{"compound": "rhombohedral In₂ZrI₆", "space_group": "R-3", "method": "r2SCAN+rVV10", "calculated electronic band gap [eV]": 1.5}
{"compound": "(110) tetragonal Pd₅Cu₄ surface", "space_group": "I4/mmm", "system": "22.7 Å slab", "method": "HSE06", "calculated electronic band gap [eV]": 0.0}
{"compound": "(100) orthorhombic CdHg₂Zn₂Se₅ surface", "space_group": "Imm2", "system": "4.2 Å slab", "method": "HSE06", "calculated electronic band gap [eV]": 2.2}
{"compound": "(100) orthorhombic Mg₃Zn₂ surface", "space_group": "Immm", "system": "8.8 Å slab", "method": "HSE03", "calculated electronic band gap [eV]": 0.0}
{"compound": "orthorhombic Y₃RhAlIn₂Ge₂", "space_group": "Ama2", "method": "GAM", "calculated electronic band gap [eV]": 0.0}
{"compound": "(111) cubic Sc₆Sn₂N surface", "space_group": "Fm-3m", "system": "20.5 Å slab", "method": "HSE12", "calculated electronic band gap [eV]": 0.0}
{"compound": "monoclinic Li₄SnPbS₄Se₂", "space_group": "Cm", "method": "TM", "calculated electronic band gap [eV]": 1.5}
{"compound": "monoclinic Y₄Ag₄Se₃STe₄", "space_group": "Cm", "method": "HSE06", "calculated electronic band gap [eV]": 2.4}
{"compound": "orthorhombic Nb₄NiCu₃", "space_group": "Pmm2", "method": "PBEsol", "calculated electronic band gap [eV]": 0.0}
{"compound": "(110) tetragonal RhPt surface", "space_group": "P4/nmm", "system": "7.7 Å slab", "method": "r2SCAN", "calculated electronic band gap [eV]": 0.0}
{"compound": "CeCoGe3", "space_group": "I4mm", "system": "(100) surface, 10.6 Å film", "method": "PBEsol", "calculated electronic band gap [eV]": 0.0, "experiment": "bulk CeCoGe3 (I4mm): band gap 0 eV (a metal, no gap)"}
{"compound": "(010) monoclinic ScNbO₄ surface", "space_group": "C2/c", "system": "10.5 Å slab", "method": "HSE06", "remark": "doubtful: the cells may differ in a second way, such as a distortion that only some of them made, so their differences needn't come from the stated change", "calculated electronic band gap [eV]": 5.0, "experiment": "ScNbO4 (P2/c): optical gap 4.8 eV (from a fit with excitons, not a Tauc plot, at room temperature, by diffuse reflectance, on a powder)"}